Calculated properties

RPA@r²SCAN predicts that TiNiAg (space group I4mm) has an E<sub>form</sub> of -0.2 eV/atom.

DFT-LDA predicts that InAlS2 (space group Pnma) has a mean atomic volume of 22 Å3/atom.

rigid-ion Morse (force field) predicts that monoclinic TiAl<sub>4</sub>O<sub>8</sub> (space group C2/m) has a lowest ω<sub>opt</sub>(Γ) (< 0 if imaginary) of 171.5 cm^-1.

HISS+SOC predicts that monoclinic Ag<sub>2</sub>ThSr<sub>2</sub>S<sub>5</sub> (space group C2/m) has a theoretical energy band gap of 2.3 eV.

GGA-PBEsol gives wurtzite MgO (space group P6<sub>3</sub>mc) an orientation-averaged phonon thermal conductivity at 300 K of 97.59 W m-1 K-1, a lattice thermal conductivity κ<sub>⊥</sub> (normal to c) at 300 K of 88.57 W m-1 K-1, a lattice thermal conductivity in the c direction at 300 K of 115.6 W m-1 K-1 and a direction-averaged lattice contribution to the thermal conductivity at 300 K with every element isotopically pure of 107.2 W m-1 K-1. When MgO (Fm-3m) is measured, the thermal conductivity is 53 W/(m K) (300 K, time-domain thermoreflectance). When MgO (cubic, Fm-3m) is measured, the thermal conductivity is 36 W/(m K). When MgO (magnesia, Fm-3m) is measured, the thermal conductivity is 37 W/(m K) (298 K).

r²SCAN predicts that orthorhombic AlGaCu<sub>2</sub>O<sub>4</sub> (space group Pnnm) has an E<sub>form</sub> of -1.9 eV/atom.

HSE predicts that cubic PtSb<sub>2</sub> (space group Fm-3m) has a lowest ω<sub>opt</sub>(Γ) (< 0 if imaginary) of 109.5 cm^-1.

WC gives tetragonal GaCuNi<sub>2</sub> (space group P4/mmm) (shear strain of +2.25% between the [110] and [001] directions) (remark: doubtful) a mean Fermi velocity ⟨v<sub>F</sub>⟩ of 3.828 10⁵ m/s.

HSE predicts that Sn7C (space group Pmm2) has a density of states N(E) averaged over approximately E<sub>F</sub> ± 0.2 eV of 0.089 states/eV per atom.

HSEsol predicts that trigonal PbSi<sub>5</sub>C<sub>4</sub>Ge<sub>2</sub> (space group P3m1) has a mean atomic volume of 14 Å3/atom.

MACE-MPA-0 (machine-learned potential) gives tetragonal AuLiNi<sub>6</sub>Pt<sub>4</sub> (space group I4/mmm) (remark: without LO-TO splitting) a highest Γ-point phonon frequency of 378 cm^-1.

HSE predicts that tetragonal ZnNiTi<sub>4</sub> (space group P4/mmm) (remark: doubtful: it includes the strain energy of another functional's geometry) has an E<sub>form</sub> of -0.2 eV/atom.

GGA-PBEsol gives rhombohedral Mo<sub>3</sub>V<sub>3</sub>Ge<sub>2</sub> (space group R32) a c<sub>33</sub> of 388.7 GPa, a c<sub>44</sub> of 136.1 GPa, a Poisson's ratio (Hill) of 0.270, an isotropic aggregate V<sub>P</sub> of 6.762 km s⁻¹, a shear sound speed (polycrystalline) of 3.797 km s⁻¹ and a θ<sub>D</sub>^el of 524.0 K.

MACE-MPA-0 (machine-learned potential) predicts that tetragonal Sn<sub>2</sub>Mg<sub>2</sub>Sr (space group I4/mmm) has a c<sub>44</sub> of 12.21 GPa, a Poisson's ratio (Hill) of 0.285, an isotropic aggregate V<sub>P</sub> of 3.622 km s⁻¹, a shear sound speed (polycrystalline) of 1.987 km s⁻¹ and a θ<sub>D</sub>^el of 216.8 K.

MEAM (force field) gives Pt3Al (space group Pm-3m) (-2.25% uniaxial strain along [111], other dimensions held) an energy difference ΔE with respect to the unstrained lattice of 9.851 meV atom⁻¹ and a longitudinal stress in uniaxial tension (+) or compression (−) of -10.07 GPa.

GGA-PBEsol gives tetragonal AlZn<sub>2</sub>PN<sub>4</sub> (space group I-4) a lowest ω<sub>opt</sub>(Γ) (< 0 if imaginary) of 175.1 cm^-1, an average high-frequency dielectric constant of 5.225, a direction-averaged n(0) of 2.286 and a n<sub>e</sub> − n<sub>o</sub> of -0.039.

vdW-DF3-opt1 predicts that orthorhombic InTlS (space group Cmcm) has a density of states N(E) averaged over approximately E<sub>F</sub> ± 0.2 eV of 0.156 states/eV per atom.

r²SCAN gives MgAuAgIn (space group F-43m) (on the lattice of MgIrAgIn) an electron-phonon interaction constant lambda of 0.293 and a 300 K electron mean free path of 24.45 nm.

rVV10 gives monoclinic VF<sub>2</sub>Cl<sub>2</sub> (space group P2/c) a magnetic moment per atom of 0.2 μB per atom.

GGA-PBEsol gives monoclinic Ga<sub>3</sub>AuCa<sub>2</sub> (space group Cm) (-1.6% strain applied along the [001] axis) a lowest ω<sub>opt</sub>(Γ) (< 0 if imaginary) of 75.65 cm^-1.

HISS predicts that Pd2CdCu3 (space group P4/mmm) has a mean atomic volume of 14 Å3/atom.

HSE gives Ca3S2Te (space group P-3m1) a theoretical minimum direct band gap of 2.985 eV.

r²SCAN gives triclinic Bi<sub>2</sub>ScSbS<sub>6</sub> (space group P1) (remark: doubtful) an electron band mass of 0.70 m_0.

GGA-PBEsol gives monoclinic CaO<sub>2</sub> (space group C2/c) (uniaxial strain ∥ [010]: +3%, transverse dimensions constant) (remark: without LO-TO splitting) a highest Γ-point phonon frequency of 880 cm^-1.

HSE gives tetragonal Hf<sub>2</sub>Ge (space group I4/mcm) (-1% equibiaxial strain in (001)) a density of states N(E) averaged over approximately E<sub>F</sub> ± 0.2 eV of 0.358 states/eV per atom, an energy difference ΔE with respect to the unstrained lattice of 3.151 meV atom⁻¹ and an average of the two in-plane principal stresses (tension taken as positive) of -2.537 GPa.

SevenNet-l3i5 (machine-learned potential) predicts that monoclinic ZnCdMg<sub>4</sub>O<sub>6</sub> (space group Pm) has a bulk elastic modulus of 87 GPa.

HSE gives tetragonal VGe<sub>2</sub> (space group I4/mmm) a density of states N(E) averaged over approximately E<sub>F</sub> ± 0.2 eV of 0.327 states/eV per atom and a mean Fermi velocity ⟨v<sub>F</sub>⟩ of 6.344 10⁵ m/s.

r²SCAN predicts that bcc V has an a-axis lattice constant of 2.986 angstrom, a density ρ of 6.356 g cm⁻³, a mean NN distance of 2.586 angstrom and a mean interatomic distance between vanadium and its 8 nearest neighbouring atoms of 2.586 angstrom. In the lab, it shows a = 3.028 Å (cI2) and a density of 6110 kg/m³ (cubic, 298 K).

HSE gives K2In2As2O (space group C2/m) an E<sub>form</sub> of -0.8 eV/atom.

r²SCAN predicts that monoclinic Na<sub>5</sub>KH<sub>4</sub>F<sub>2</sub> (space group Cm) has an E<sub>form</sub> of -1.1 eV/atom.

HSE gives tetragonal GaPt<sub>4</sub>Si (space group P4/mmm) an E<sub>form</sub> of -0.8 eV/atom.

GGA-PBEsol gives hexagonal Sc<sub>2</sub>CSb (space group P6<sub>3</sub>/mmc) (lattice fixed to that of Ti<sub>2</sub>CSb) a lowest ω<sub>opt</sub>(Γ) (< 0 if imaginary) of 90.75 cm^-1.